First-principles data

DD-r2SCANH with spin-orbit coupling run on CsAs4O6Cl in R-3m finished: calculated electronic band gap = 6.1 eV
PBE run on LaCuS2 in P21/c finished: volume = 21 Å³ per atom; vs experiment: volume = 20.86 Å³/atom (diffraction)
r2SCAN+rVV10 run on BiTe2O5Cl in P4/mmm finished: magnetic moment = 0.0 Bohr magnetons per atom
HSE06 run on Cs2TlAlF6 in Fm-3m finished: calculated electronic band gap = 6.8 eV